Calculated properties

Q: What does HSE06@PBE give for a nanosheet of ordered GaTe0.5Se0.5 (R3m) (3-layer)?
A: The calculated direct band gap is 1.218 eV.
Measurements on GaTe0.5Se0.5 (alloy, monoclinic, C2/m) find a band gap of 1.8 eV (nanostructure, photoluminescence).

Q: What does DFT-HSE06 give for a sheet of Sn4S2TeSe?
A: The calculated band gap is 1.0 eV.

Q: What does DFT-PBEsol give for the PdNi4(100) surface (C2/m) (3.6 Å slab)?
A: The work function Φ is 4.9 eV.

Task: estimate the PW91 result for ordered Sn0.5Ge0.5HfO4 (Cmm2).
Answer: calculated largest eigenvalue gap in the neighborhood of the Fermi level 2.292 eV and calculated ε(lowest unoccupied) − ε(highest occupied) 2.292 eV

Q: What does DFT-PBE give for Sr-122 (I4/mmm) (remark: doubtful)?
A: The cell volume per atom is 18 Å3/atom.
Experimentally, it has a volume of 19.04 Å³/atom (diffraction).

Task: estimate the DFT-PBE result for GaAlO3 (R3c).
Answer: cell volume per atom 9 Å3/atom

Task: estimate the DFT-PBEsol result for Ca3Au (Pnma).
Answer: cell volume per atom 32 Å3/atom
Experimentally, it has a volume of 33.03 Å³/atom (diffraction).

Q: What does LDA (VWN) give for MoTe2 (P21/m)?
A: The calculated band gap is 0.0 eV.
Experimentally, MoTe2 (1T', P21/m) has an optical gap of 0.06 eV (monolayer, mechanically exfoliated, approximate, FTIR absorption).

Task: estimate the DFT-PBEsol result for ordered Zr0.5Ti0.5N (Pmmn).
Answer: unit-cell edge length a 3.097 angstrom, unit-cell edge length b 4.413 angstrom, length of lattice vector c 6.205 angstrom, ρ 6.544 g/cc, mean nearest-neighbour (NN) spacing 2.148 angstrom and smallest interatomic separation 2.108 angstrom

Task: estimate the PBE+rVV10L result for HfCoNiSi2 (I-4m2).
Answer: density of electronic states g(E) within roughly 0.2 eV on either side of the Fermi level 0.746 states/eV per atom

Q: What does WC give for the Li5TlIn(11-20) surface (R3m) (11.4 Å slab) (remark: doubtful)?
A: The density of electronic states g(E) within roughly 0.2 eV on either side of the Fermi level is 0.390 states/eV per atom.

Q: What does DFT-PBE give for the TaWO4(010) surface (Cmmm) (14.2 Å slab)?
A: The mean nearest-neighbour (NN) spacing is 1.985 angstrom, the z_max − z_min of the slab's atomic positions is 13.90 angstrom and the smallest interatomic separation is 1.869 angstrom.

Task: estimate the HSE06@PBE result for a sheet of BiNbC2 (R3m) (1 layer) (remark: doubtful).
Answer: EA 4.6 eV

Q: What does DFT-PBEsol give for the wurtzite zinc oxide(10-10) surface (P6_3mc) (5.6 Å slab)?
A: The calculated band gap is 1.3 eV.
Experiment gives bulk ZnO (hexagonal, P63mc) a band gap of 3.3 eV.

Task: estimate the DFT-r2SCAN result for a neutral manganese monovacancy (V_{Mn}) in Rb2MnS2 (Ibam) (calculated in a cell of 30 atoms) (remark: not the ground state).
Answer: calculated largest eigenvalue gap in the neighborhood of the Fermi level 1.797 eV and calculated ε(lowest unoccupied) − ε(highest occupied) 0.000 eV

Q: What does DFT-PBEsol give for a neutral hafnium monovacancy (V_{Hf}) (site 3 of 4) in a sheet of ordered Hf3TaTe0.5S0.5Se7 (24-atom cell, chemical potentials of the pure elements) (remark: doubtful: it includes the strain energy of another functional's geometry)?
A: The defect formation enthalpy ΔH_f is 5.2 eV.

Task: estimate the DFT-PBEsol result for InAl2BP4 (P3m1) (remark: doubtful: the gap is so narrow that the bands may be crossed or inverted).
Answer: calculated band gap 0.1 eV

Task: estimate the DFT-PBE result for the MoCoNiSi6(100) surface (I4mm) (7.3 Å slab).
Answer: work function Φ 4.7 eV

Q: What does DFT-PBEsol give for the TaNbCS(010) surface (Imm2) (9.5 Å slab)?
A: The work function Φ is 4.6 eV.

Q: What does PET-OMat-S (machine-learned potential) give for TiTa3O8 (P2/m)?
A: The B_0 is 221 GPa.

Q: What does DFT-r2SCAN give for the (110) surface of CoNiCu (I4mm) (7.1 Å film)?
A: The density of electronic states g(E) within roughly 0.2 eV on either side of the Fermi level is 0.896 states/eV per atom, the spin polarization near E_F is -63.47 % and the maximum local spin moment is 2.044 μ_B.

Task: estimate the rev-vdW-DF2 result for GeBi2Sb2Te7 (P3m1).
Answer: calculated largest eigenvalue gap in the neighborhood of the Fermi level 0.245 eV and calculated ε(lowest unoccupied) − ε(highest occupied) 0.245 eV

Q: What does DFT-r2SCAN give for a neutral As vacancy in Ca2AsCl (P3m1) (36-atom cell)?
A: The net spin magnetic moment per cell is 1 μ_B and the maximum local spin moment is 0.026 μ_B.

Q: What does PET-OMat-S (machine-learned potential) give for the rutile vanadium dioxide(001) surface (P4_2/mnm) (7.0 Å slab)?
A: The specific surface energy is 1.5 J/m^2.

Q: What does DFT-PBEsol give for the (11-20) surface of Pb5S3Te2 (R-3m) (8.6 Å film)?
A: The specific surface energy is 0.3 J/m^2.

Q: What does DFT-PBEsol give for Hf4CN (Cmmm)?
A: The E_form is -1.0 eV/atom.

Q: What does DFT-PBEsol give for the Au2AgSn(001) surface (Cmcm) (7.4 Å slab)?
A: The mean nearest-neighbour (NN) spacing is 2.867 angstrom, the z_max − z_min of the slab's atomic positions is 5.149 angstrom and the smallest interatomic separation is 2.810 angstrom.

Task: estimate the DFT-PBEsol result for Al3As2P (Cc).
Answer: E_form -0.5 eV/atom

Q: What does HSE06@PBE give for the zinc-blende indium phosphide(110) surface (6.3 Å slab)?
A: The VBM depth below vacuum is 5.6 eV.
In the lab, it shows an ionisation energy of 5.85 eV ((110) face, photoemission).

Task: estimate the PET-MAD-S 1.6+D3(BJ) (machine-learned potential) result for the (100) surface of Y2Sc2InN5 (C2/m) (14.3 Å film).
Answer: specific surface energy 3.5 J/m^2

Task: estimate the PBE+D3(BJ) result for a neutral Te vacancy in NbWSe3Te (P3m1) (24-atom cell, from the pure elements).
Answer: defect formation enthalpy ΔH_f 1.7 eV

Task: estimate the revTPSS result for α-silicon nitride (remark: doubtful: it includes the strain energy of another functional's geometry).
Answer: E_form -1.2 eV/atom
Experiment gives it a formation enthalpy of -828.9 kJ/mol, or -1.227 eV/atom (α).